When TiSi2 (Fddd) is measured, the volume is 14.14 Å³/atom (diffraction). C54 titanium disilicide (space group Fddd, orthorhombic) was studied in DFT-PBEsol, where its cell volume per atom equals 13.8 Å³ per atom.
Mo3N6TiV2 (space group P3m1, trigonal) was studied in vdW-DF2, where its cell volume per atom equals 10.2 Å³ per atom.